First-principles data

Q: What does GW (G0W0 from PBE) give for tetragonal ordered Mg$_{0.5}$Hg$_{0.5}$S (space group P-4m2) ((001) plane strained biaxially by -2.4%)?
A: The theoretical band gap E$_g$ is 1.97 eV.

Q: What does MACE-MPA-0+D3(BJ) (machine-learned potential) give for half-Heusler LuNiBi ((001) plane strained biaxially by -1%)?
A: The average volume per atom is 20.8 Å^3/atom.

Q: What does DFT (PBE) give for orthorhombic ordered Sc$_{0.6}$Al$_{0.4}$N (space group Immm) (+4.5% [100]/[001] shear strain)?
A: The conduction-band effective mass is 0.38 m₀.

Task: estimate the DFT-LDA result for orthorhombic ordered SnCdSe$_{1.5}$Te$_{0.5}$ (space group Pmmm) ((001) plane strained biaxially by +2.25%).
Answer: N(E) within ~0.2 eV of E$_F$ 0.199 states/eV per atom

Task: estimate the r2SCAN meta-GGA result for hexagonal ordered Ta$_{0.5}$Nb$_{0.5}$C (space group P-6m2) (pressurized to 10 GPa).
Answer: average volume per atom 12.8 Å^3/atom

Q: What does PBE+D3(BJ) give for trigonal Ta$_4$RuS$_8$ (space group P-3m1)?
A: The average volume per atom is 17.3 Å^3/atom.

Experimentally, KCdF3 (Pnma) has a volume of 16.13 Å³/atom (diffraction).
Task: estimate the PBEsol+D3 result for cubic potassium cadmium fluoride (space group Pm-3m).
Answer: average volume per atom 16.7 Å^3/atom

Q: What does PBE0@PBE give for trigonal Rb$_2$PtF$_6$ (rubidium hexafluoroplatinate(IV)) (space group P-3m1)?
A: The theoretical band gap E$_g$ is 5.51 eV.

Task: estimate the DFT-LDA result for trigonal ordered Ga$_{0.5}$Al$_{0.5}$Sb (space group P3m1).
Answer: G$_H$ 32.54 GPa, isotropic Young's modulus in the Voigt–Reuss–Hill (VRH) scheme 81.81 GPa, elastic tensor component C$_{11}$ 104.5 GPa, elastic tensor component C$_{12}$ 36.44 GPa and elastic tensor component C$_{13}$ 25.55 GPa

Q: What does AM05 give for tetragonal BaSr$_2$Zr$_3$O$_9$ (space group P4/mmm)?
A: The conduction-band effective mass is 0.48 m₀.

Task: estimate the BLYP result for monoclinic Ge$_3$SeTe$_2$ (space group C2/m) (remark: doubtful: it includes the strain energy of another functional's geometry).
Answer: E$_f$ -0.02 eV atom⁻¹

Q: What does DFT (PBE) give for WCrSiN (space group Pmm2) (on the lattice of WMoSiN)?
A: The magnetic moment is 0.27 Bohr magnetons per atom.

Task: estimate the DFT (PBE) result for monoclinic Nb$_3$AsP$_2$ (space group Cm) (Cm ordering, 25% unlike pairs).
Answer: E$_f$ -0.91 eV atom⁻¹

Q: What does revTPSS give for tetragonal LuIn$_2$Si (space group P4/mmm)?
A: The mean magnitude of the group velocity on the Fermi surface is 7.499 10⁵ m/s.

Task: estimate the DFT (PBEsol) result for orthorhombic CuLi$_2$F$_3$ (space group Immm) (pressurized to 4.5 GPa).
Answer: hole conductivity effective mass (directional harmonic mean) 2.409 m₀

Task: estimate the TPSS result for Sr2HfPbO6 (space group P4/mmm) (remark: doubtful: it includes the strain energy of another functional's geometry).
Answer: E$_f$ -2.55 eV atom⁻¹

Task: estimate the RPBE result for a sheet of CdZn3O4.
Answer: conduction-band effective mass 0.40 m₀

Task: estimate the r2SCAN meta-GGA result for cubic KLaHfTiO$_6$ (space group F-43m) (remark: doubtful).
Answer: conduction-band effective mass 0.67 m₀

Q: What does DFT (PBE) give for MgIrP2 (space group R3m)?
A: The lattice constant a is 3.869 Å, the c is 19.44 Å, the mass density is 5.506 g/cc, the average nearest-neighbor distance is 2.323 Å, the shortest Mg–neighbor distance in the first coordination shell is 2.502 Å and the maximum distance from Mg to its first-shell neighbors is 2.615 Å.

Task: estimate the revPBE result for orthorhombic PtFeNi$_2$ (space group Pmmm) (remark: not the ground state).
Answer: N(E) within ~0.4 eV of E$_F$ 1.346 states/eV per atom and maximum atom-resolved spin moment 2.786 Bohr magnetons

In the lab, unstrained MnSiN2 (Pna21) shows a volume of 10.89 Å³/atom (diffraction).
Q: What does SevenNet-0+D3(BJ) (machine-learned potential) give for monoclinic MnSiN$_2$ (manganese silicon nitride) (space group Cm) (-1.5% uniaxial strain parallel to [001])?
A: The average volume per atom is 9.9 Å^3/atom.

Q: What does PET-OMAD-S (machine-learned potential) give for Hg4SeTe3 (space group R-3m) (remark: without LO-TO splitting)?
A: The highest Γ-point phonon frequency is 118 cm-1.

Q: What does GFN1-xTB (tight binding) give for 1T-NbSe2 (space group P-3m1) (-1% biaxial strain in the (0001) plane) (remark: without LO-TO splitting)?
A: The highest Γ-point phonon frequency is 280 cm-1.

Q: What does DFT (PBEsol) give for orthorhombic PtPd$_3$Ni$_2$Si$_3$ (space group Amm2)?
A: The average volume per atom is 13.0 Å^3/atom.